DFT results

Calculations on Zn<sub>Al</sub> (next to 4 Rh and 4 Ru) in Ru<sub>3</sub>RhAl<sub>4</sub> (P4/mmm) (1 in 16) with r²SCAN yield a density of states within about 0.4 eV of the Fermi energy of 0.582 states/eV per atom. Calculations on the V<sub>2</sub>RhC (11-20) surface (P6<sub>3</sub>/mmc) (7.1 Å film) with r²SCAN yield a work function of 4.00 eV. With HSE06, we obtain for Rh<sub>Au</sub><sup>0</sup> (next to 5 Au and 5 Hf) in Hf<sub>2</sub>RhAu<sub>3</sub> (P4mm) (24-atom cell) a density of states within about 0.4 eV of the Fermi energy of 0.288 states/eV per atom. Calculations on a neutral Ca vacancy in Ca2NH (Fd-3m) (32-atom cell) with PBEsol+SOC yield a net spin magnetization integrated over the cell of 2 μ_B, a maximum local spin moment of 0.376 μ_B and a maximum magnitude of the site-projected orbital moment of 0.001 μ_B. With PET-MAD-S 1.6 (machine-learned potential), we obtain for Ru<sub>2</sub>CuAl<sub>3</sub> (P4/mmm) an isotropic shear modulus μ (Hill approximation) of 101.9 GPa, an E<sub>Hill</sub> of 254.3 GPa, a C<sub>11</sub> of 272.3 GPa, a C<sub>12</sub> of 124.0 GPa, a C<sub>13</sub> of 106.8 GPa and a C<sub>33</sub> of 288.7 GPa. With r²SCAN, we obtain for Nb<sub>Zr</sub> in HfZr<sub>2</sub>TiSi<sub>8</sub> (Amm2) (1 in 8) a ΔE<sub>sub</sub> of 0.90 eV. With PBEsol, we obtain for Li substituting for Nb in NbRu2Al (Fm-3m) (25% Li) a density of states within about 0.4 eV of the Fermi energy of 0.627 states/eV per atom. Calculations on Na<sub>5</sub>HCl<sub>4</sub> (C2/m) with SevenNet-0+D3(BJ) (machine-learned potential) yield an isotropic shear modulus μ (Hill approximation) of 15.69 GPa, an E<sub>Hill</sub> of 39.39 GPa, a maximum zone-centre vibrational frequency of the computational cell of 692.0 cm⁻¹, a Poisson's ratio (Hill) of 0.255, a longitudinal wave velocity of the polycrystalline aggregate of 4.786 km s⁻¹ and an aggregate shear-wave velocity V<sub>S</sub> of 2.745 km s⁻¹. Calculations on the Sr<sub>3</sub>Rh<sub>4</sub>Zn<sub>2</sub> (001) surface (C2/m) (8.3 Å film) with rev-vdW-DF2 yield a work function of 3.14 eV. Calculations on Pt substituting for Pd (4-fold site) in Pd3Te4 (I41/amd) (1 in 12) with r2SCAN+rVV10 yield a ΔE<sub>sub</sub> of 0.14 eV. Calculations on a film, in (110) orientation, of NbO (about 10 Å thick) with PBEsol yield an a-axis length of 4.190 Å, a b of 5.926 Å, a nearest-neighbor distance averaged over all atoms of 2.011 Å and a thickness between the outermost atoms of 8.546 Å. With HISS, we obtain for the SrCo<sub>2</sub>Sb<sub>2</sub> (101) surface (I4/mmm) (12.0 Å film) (remark: doubtful: it includes the strain energy of another functional's geometry) an E<sub>surf</sub> of 0.16 J/m^2. With BEEF-vdW, we obtain for VCo3Ni4 (I4/mmm) a density of states within about 0.2 eV of the Fermi energy of 1.153 states/eV per atom, a spin polarization near the Fermi level of -46.20 % and a maximum local spin moment of 1.723 μ_B. Calculations on TiHfPd<sub>6</sub> (P4/mmm) with mBEEF yield a cell volume per atom of 15.0 Å^3/atom. Calculations on S substituting for O (site 2 of 2) in 9R-BaRuO3 (R-3m) (1 in 18) with r²SCAN yield a ΔE<sub>sub</sub> of 2.42 eV. Experimentally, Cu2HgSnSe4 (I-42m) has a volume of 24.25 Å³/atom (diffraction). Calculations on stannite Cu<sub>2</sub>HgSnSe<sub>4</sub> with PBEsol yield a cell volume per atom of 24.3 Å^3/atom. With TASK, we obtain for V<sub>As</sub><sup>0</sup> (site 3 of 3) in Al<sub>6</sub>PAs<sub>5</sub> (C222) (48-atom cell) a net spin magnetization integrated over the cell of 0.989 μ_B and a maximum local spin moment of 0.053 μ_B. With SevenNet-0 (machine-learned potential), we obtain for Y<sub>Sc</sub><sup>0</sup> in YScRhPt (P4mm) (32-atom cell, from the pure elements) an E<sub>form</sub> of 0.45 eV. Calculations on V<sub>Ca</sub><sup>0</sup> in CaZrIr<sub>2</sub> (P4/mmm) (32-atom cell) with LDA yield a density of states within about 0.4 eV of the Fermi energy of 0.408 states/eV per atom. With PBEsol, we obtain for TiNb (P4/nmm) a cell volume per atom of 17.0 Å^3/atom. Calculations on Ru<sub>4</sub>Cu<sub>3</sub>Al<sub>7</sub> (P4/mmm) with HSE06 yield a bulk elastic modulus of 173 GPa. Measurements on TaIrGe (F-43m) find a band gap of 1.64 eV (cubic half-Heusler (LiAlSi-type), ceramic, 300 K, UV-vis diffuse reflectance). Calculations on half-Heusler TaIrGe with PBEsol yield a theoretical max. energy gap near E<sub>F</sub> of 0.897 eV and a theoretical ε(lowest unoccupied) − ε(highest occupied) of 0.897 eV. With r²SCAN, we obtain for the (100) surface of Ru2CoNiAl4 (I4/mmm) (10.4 Å film) a theoretical bandgap energy of 0.00 eV. With PET-OMat-S (machine-learned potential), we obtain for v<sub>Se</sub><sup>0</sup> (next to 1 V and 2 W) in a sheet of WMoVSe<sub>6</sub> (27-atom cell, from the pure elements) an E<sub>form</sub> of 2.86 eV. Calculations on the Pb<sub>2</sub>CdS<sub>3</sub> (100) surface (Imm2) (8.4 Å film) with r²SCAN yield an E<sub>surf</sub> of 0.27 J/m^2. Calculations on a neutral Zn vacancy in a sheet of PbZnTe2 (36-atom cell) with r²SCAN (remark: doubtful) yield a work function of 5.71 eV. With PBEsol, we obtain for a neutral vacancy on the zinc sublattice in Ti2ZnMnO6 (R3, #146) (40-atom cell) a theoretical ε(lowest unoccupied) − ε(highest occupied) of 0.000 eV. With PBEsol+SOC, we obtain for V<sub>Si</sub><sup>0</sup> in U<sub>4</sub>Re<sub>7</sub>Si<sub>6</sub> (Im-3m) (34-atom cell, from the pure elements) (remark: doubtful: it includes the strain energy of another functional's geometry) an E<sub>form</sub> of 4.05 eV. Calculations on the AgSn<sub>4</sub>Sb<sub>5</sub> (100) surface (I4/mmm) (8.5 Å film) with SOGGA yield a density of states within about 0.2 eV of the Fermi energy of 0.296 states/eV per atom. Calculations on In<sub>2</sub>F<sub>3</sub> (C2/m) with AM05 (remark: without LO-TO splitting) yield a highest-frequency Γ mode without LO–TO splitting of 374 cm⁻¹. With PBEsol, we obtain for V<sub>N</sub><sup>0</sup> (next to 1 Al and 3 Ga) in InGa<sub>6</sub>AlN<sub>8</sub> (F-43m) (32-atom cell, from the pure elements) an E<sub>form</sub> of 4.16 eV. With r²SCAN, we obtain for Ag<sub>3</sub>AsO<sub>3</sub> (R3c) a formation energy from the elements of -0.67 eV per atom.